Formula & Symmetry & System & lab value & Theory & Remark & Total magnetic moment per atom [μB per atom] \\
\hline
tetragonal Cu2HfVO4 & P4/mmm & - & - & LDA & - & 0.28 \\
cubic RhCo & Pm-3m & - & - & LDA & not the ground state & 1.11 \\
tetragonal MnFe4B2P & I4/mcm & -1.5% biaxial strain in the (100) plane & unstrained MnFe4B2P (alloy, tetragonal Cr5B3 type, I4/mcm): saturation moment per atom = 0.9387 μB (5 K, SQUID magnetometry) & PBEsol & - & 0.99 \\
monoclinic CdMnS2 & Cm & - & - & LDA & - & 0.00 \\
CoCu2 & Fm-3m & - & - & PBEsol & - & 0.54 \\
orthorhombic FeNiB2 & Amm2 & -2.4% uniaxial strain along [010] & - & LDA & - & 0.09 \\
bcc Fe & Im-3m & +3% biaxial strain in the (001) plane & unstrained Fe (bcc, Im-3m): saturation moment per atom = 2.2 μB (0 K) & PBE & - & 2.32 \\
Heusler Co2MnGa & Fm-3m & - & saturation moment per atom = 1.01 μB (L21, spontaneous magnetisation at 4.2 or 5 K) & r²SCAN & - & 1.10 \\
Mn2Ga7Pb3 & C2/c & - & - & PBE & - & 0.42 \\
InFe3O6 & R3 & +3% biaxial strain in the (0001) plane & - & LDA & - & 0.50 \\
FeBi2Se4 & - & sheet, +3% biaxial strain in its plane & - & WC & - & 0.57 \\
cubic CaFe4Sb12 & Im-3 & - & - & PBE & - & 0.12 \\